With LDA, we obtain for Cd substituting for Al (next to 4 P) in Al4P3As in Amm2 (under -1.2% of biaxial strain in the (001) plane, 1 in 16) a cell parameter a of 3.838 Å, a unit-cell edge length b of 7.675 Å, a unit-cell parameter c of 11.24 Å, a mean dopant-site bond length (CN = 4) of 2.507 Å and a relative variation of the volume per atom of 1.117 %.
Calculations on Al substituting for Ge (site 2 of 2) in ScGe2SbTe5 in P3m1 (1 in 8) with rVV10 yield a cell parameter a of 4.275 Å, a unit-cell parameter c of 17.27 Å, a mean dopant-site bond length (CN = 6) of 2.985 Å and a relative variation of the volume per atom of -0.498 %.
Calculations on the point defect Ta_Nb in hexagonal NbWS4 in P-6m2 (site fraction 1/4) with PBE+D3(BJ) yield a cell parameter a of 3.224 Å, a unit-cell parameter c of 12.00 Å, a mean dopant-site bond length (CN = 6) of 2.447 Å and a relative variation of the volume per atom of 0.156 %.
Calculations on rhombohedral ordered Sr0.75Ca0.25Si2 in R32 with r²SCAN yield a cell parameter a of 9.165 Å and a unit-cell parameter c of 11.30 Å.
With GGA-PBE, we obtain for the point defect Cl_Te (site 2 of 3) in trigonal ordered MgS0.25Te0.75 in P3m1 (site fraction 1/12) a cell parameter a of 4.455 Å, a unit-cell parameter c of 14.59 Å, a mean dopant-site bond length (CN = 4) of 2.879 Å and a relative variation of the volume per atom of -0.108 %.
Calculations on the point defect In_Pb (4-fold site) in trigonal PbZnSSe in P3m1 (site fraction 1/8) with PBE+D3(BJ) yield a cell parameter a of 3.900 Å, a unit-cell parameter c of 15.17 Å, a mean dopant-site bond length (CN = 4) of 2.654 Å and a relative variation of the volume per atom of -1.089 %.
With GGA-PBEsol, we obtain for tetragonal Ba2TiNbO6 in P4/mmm a cell parameter a of 4.027 Å and a unit-cell parameter c of 8.042 Å.
With r²SCAN, we obtain for tetragonal NaZnAs in P4/nmm a cell parameter a of 4.145 Å and a unit-cell parameter c of 7.044 Å. In the lab, it shows a = 4.176 Å.